DFT-PBEsol gives CdAl4As4S [R3m] ((10-10) in-plane biaxial strain of -1%) a total (electronic + ionic) dielectric constant of 11.2.

LC-ωPBE predicts that Li2SiSSe2 [Imm2] has a θD from elastic constants of 272.3 K.

optB88-vdW gives LaRuAs2 [R-3m] a computed Eg of 0.00 eV.

vdW-DF gives In2AlGaS4 [I-42m] a heat of formation of -0.92 eV atom⁻¹.

LAK predicts that Zr8FeNi3 [P422] has a computed Eg of 0.00 eV.

PET-MAD-S 1.6 (machine-learned potential) predicts that Ra2AuInO4 [P4/mmm] (-0.75% biaxial strain in the (110) plane) has an average volume per atom of 19.1 A^3/atom.

r²SCAN+rVV10 gives Ca2Ge4AsP3 [Pm] a shortest Ca–neighbor distance in the first coordination shell of 2.885 Å and a longest Ca bond length in the first coordination shell of 2.946 Å.

DFT-PBEsol gives MgV2O6 [C2/m] (at 16 GPa) a computed Eg of 2.43 eV.

AM05 gives Mg2YCo2 [I4/mmm] an average volume per atom of 17.6 A^3/atom.

DFT-PBEsol predicts that Sr2Ir2GaSn [P4mm] has an in-plane ρ0 × λ (⊥ c) of 20.96 10⁻¹⁶ Ω m², a c-axis resistivity scaling figure of merit (ρ0λ) of 24.92 10⁻¹⁶ Ω m², a polycrystalline Poisson's ratio ν (Hill average) of 0.234, a longitudinal sound velocity vl (polycrystalline) of 3.395 km s⁻¹, a speed of sound (shear waves, polycrystal) of 1.999 km s⁻¹ and a θD from elastic constants of 228.5 K.

optB88-vdW gives paraguanajuatite (bismuth triselenide) (-1.2% [11-20] uniaxial strain) an average volume per atom of 29.4 A^3/atom. Experiment gives unstrained Bi2Se3 (R-3m) a volume of 28.38 Å³/atom (diffraction).

MS0 predicts that Rb2NaIrO6 [Fm-3m] has a heat of formation of -1.10 eV atom⁻¹.

hybrid DFT (HSE06) predicts that muriate of potash [P6_3/mmc] has an average volume per atom of 39.3 A^3/atom. Experimentally, KCl (Fm-3m) has a volume of 30.94 Å³/atom (diffraction).

DFT-PBEsol gives Al3P2As [P3m1] a heat of formation of -0.52 eV atom⁻¹.

DFT (r2SCAN) gives BaSiCl4F2 [I4/mmm] (remark: doubtful: the cell and its end members may not have kept one structure) an excess enthalpy over a mechanical mixture of Fm-3m BaSiF6 and Fm-3m BaSiCl6 of -17.31 meV/atom.

hybrid DFT (HSE06) predicts that Ti2AgAl3 [Cmmm] has a lowest zone-center optical phonon frequency (negative if imaginary) of 116.4 cm-1.

hybrid DFT (HSE06) gives MgZn3Zr4Rh4 [I4mm] (-0.8% [001] uniaxial strain) a computed Eg of 0.00 eV.

AM05 gives ordered Hf0.5Zr1.5Zn [P4mm] an average volume per atom of 19.6 A^3/atom.

DFT-PBEsol gives ordered Ti2Se0.5S0.5 [P-6m2] an average volume per atom of 16.2 A^3/atom.

DFT (r2SCAN) gives BeHgZnS3 [Imm2] (-0.75% biaxial strain in the (100) plane) a longest Hg bond length in the first coordination shell of 2.532 Å and a strain perpendicular to the (100) plane of 0.618 %.

DFT (r2SCAN) predicts that TiNbTaC3 [Imm2] has a heat of formation of -0.88 eV atom⁻¹.

vdW-DF2 gives stannite Cu2ZnSiS4 [I-42m] a lowest zone-center optical phonon frequency (negative if imaginary) of 70.55 cm-1.

r²SCAN+D4 gives CdZn4Se2Te3 [R3m] (+1% [1-100] uniaxial strain) an E_strain of 0.534 meV/atom and a σ_uniaxial (tensile > 0) of 0.631 GPa.

DFT (r2SCAN) gives LiLa2AuO2S2 [P-4m2] (remark: without LO-TO splitting) a highest optical phonon frequency at Γ of 466 cm-1.

DFT-PBEsol gives V6WSi [Pm-3] a bulk modulus B0 of 213 GPa.

DFT-PBEsol gives rhombohedral germanium(II) selenide a computed Eg of 0.29 eV. When GeSe (orthorhombic, Pnma) is measured, the band gap is 1.1 eV (indirect).

PET-MAD-S 1.6 (machine-learned potential) predicts that BaPdAg2 [R-3m] has an average volume per atom of 25.7 A^3/atom.

DFT (r2SCAN) predicts that ordered Sc0.5Al0.5N [P4mm] has an average volume per atom of 10.0 A^3/atom.

DFT-PBEsol gives CsC2N2Br [R-3m] (remark: without LO-TO splitting) a highest optical phonon frequency at Γ of 2136 cm-1.

hybrid DFT (HSE06) gives NbIr3 [Pm-3m] ((001) in-plane biaxial strain of +2.25%) a lowest zone-center optical phonon frequency (negative if imaginary) of 122.0 cm-1.

PET-OMAD-S (machine-learned potential) gives Cd5Cu [P4/mmm] an elastic modulus C11 of 79.57 GPa, an elastic modulus C12 of 65.90 GPa, an elastic modulus C13 of 60.36 GPa, an elastic modulus C33 of 72.63 GPa and an elastic modulus C44 of -1.64 GPa.

revTPSS gives monoclinic tungsten diphosphide (-1.5% [100] uniaxial strain) a density of states within about 0.2 eV of the Fermi energy of 0.283 states/eV per atom.